First-principles data

Task: estimate the MACE-MPA-0 (machine-learned potential) result for Sr<sub>3</sub>Mn<sub>2</sub>O<sub>5</sub> in Immm.
Answer: bulk modulus B 73 GPa

Task: estimate the SevenNet-l3i5 (machine-learned potential) result for BaCu<sub>2</sub>Ge in P6<sub>3</sub>/mmc.
Answer: bulk modulus B 54 GPa

Task: estimate the MACE-MPA-0 (machine-learned potential) result for PdPt<sub>4</sub>Ni<sub>3</sub> in I4/mmm.
Answer: bulk modulus B 216 GPa

Q: What does PBEsol give for inverse Heusler Ti2FeGa in F-43m?
A: The bulk modulus B is 162 GPa.

Task: estimate the r²SCAN result for Hf2PdZn in Fm-3m.
Answer: bulk modulus B 142 GPa

Task: estimate the r2SCAN+D3(BJ) result for ordered TiS<sub>1.5</sub>Te<sub>0.5</sub> in P3m1.
Answer: bulk modulus B 39 GPa

Q: What does PET-OMat-S (machine-learned potential) give for Ni<sub>4</sub>RhAl<sub>5</sub> in P4/mmm?
A: The bulk modulus B is 164 GPa.

Task: estimate the EAM (force field) result for Pd2Pt13 in P-1.
Answer: bulk modulus B 284 GPa

Task: estimate the SevenNet-l3i5 (machine-learned potential) result for NaBe4P3 in R-3m.
Answer: bulk modulus B 87 GPa

Q: What does EAM (force field) give for TaNi<sub>4</sub> in I4/m?
A: The bulk modulus B is 208 GPa.

Task: estimate the PET-OMAD-S (machine-learned potential) result for Be<sub>2</sub>SnPbAs<sub>4</sub> in I-4.
Answer: bulk modulus B 61 GPa

Q: What does r²SCAN give for Ti<sub>2</sub>Se in P6<sub>3</sub>/mmc?
A: The bulk modulus B is 118 GPa.

Q: What does r²SCAN give for TaRh in Pmma?
A: The bulk modulus B is 255 GPa.

Q: What does PBEsol give for ordered Hf<sub>0.5</sub>Ti<sub>0.5</sub>O<sub>2</sub> in Cmmm?
A: The bulk modulus B is 230 GPa.
Experimentally, Hf0.5Ti0.5O2 (columbite-type (alpha-PbO2), disordered cations, Pbcn) has a bulk modulus of 147 GPa (ceramic, 300 K, high-pressure x-ray diffraction).

Q: What does SevenNet-0 (machine-learned potential) give for AgGaSe<sub>2</sub> (silver gallium selenide) in P4<sub>2</sub>/m?
A: The bulk modulus B is 6 GPa.
In the lab, AgGaSe2 (chalcopyrite, I-42d) shows a bulk modulus of 59.8 GPa.

Task: estimate the r2SCAN+rVV10 result for PbO in P4/nmm.
Answer: bulk modulus B 41 GPa
Experiment gives it a bulk modulus of 23.1 GPa (powder, high-pressure X-ray diffraction).

Task: estimate the PET-OMAD-S (machine-learned potential) result for Sc<sub>3</sub>BiS<sub>2</sub> in Immm.
Answer: bulk modulus B 89 GPa

Task: estimate the r²SCAN result for VCu<sub>3</sub> in Pm-3m.
Answer: bulk modulus B 143 GPa

Q: What does PBEsol give for MgLi<sub>2</sub>SnS<sub>4</sub> in I-42m?
A: The bulk modulus B is 41 GPa.

Task: estimate the PET-OMat-S (machine-learned potential) result for Ti<sub>2</sub>NbSb in P4/mmm.
Answer: bulk modulus B 124 GPa

Task: estimate the MACE-MPA-0 (machine-learned potential) result for ScAgZnAl in F-43m.
Answer: bulk modulus B 84 GPa

Q: What does PET-OMat-S+D3(BJ) (machine-learned potential) give for SiF<sub>4</sub> (silicon tetrafluoride) in I-43m?
A: The bulk modulus B is 11 GPa.

Q: What does PBEsol give for TaV<sub>5</sub>C<sub>4</sub> in P4/m?
A: The bulk modulus B is 302 GPa.

Task: estimate the PBEsol result for HfTi<sub>2</sub>Zn<sub>3</sub> in P4/mmm.
Answer: bulk modulus B 127 GPa

Task: estimate the PBEsol result for Mn<sub>8</sub>N in Fm-3m (remark: doubtful).
Answer: bulk modulus B 234 GPa

Task: estimate the MACE-MPA-0 (machine-learned potential) result for ordered In<sub>0.5</sub>Al<sub>0.5</sub>Bi in Amm2.
Answer: bulk modulus B 34 GPa

Task: estimate the PBEsol result for PbSn<sub>5</sub>Se<sub>6</sub> in C2/m.
Answer: bulk modulus B 55 GPa

Q: What does PET-OMat-S (machine-learned potential) give for Cr6O in P-31m?
A: The bulk modulus B is 49 GPa.

Q: What does MACE-MPA-0 (machine-learned potential) give for ordered Sc<sub>3</sub>Zr<sub>0.5</sub>Ti<sub>0.5</sub> in Pmm2?
A: The bulk modulus B is 57 GPa.

Task: estimate the PET-OMat-S (machine-learned potential) result for Co<sub>2</sub>Pt<sub>2</sub>Ni<sub>3</sub> in C2/m.
Answer: bulk modulus B 174 GPa

Task: estimate the rev-vdW-DF2 result for rocksalt cadmium oxide.
Answer: bulk modulus B 136 GPa
Experiment gives it a bulk modulus of 150 GPa (powder, high-pressure X-ray diffraction).

Q: What does r²SCAN give for TiRh<sub>3</sub>B in Pm-3m?
A: The bulk modulus B is 237 GPa.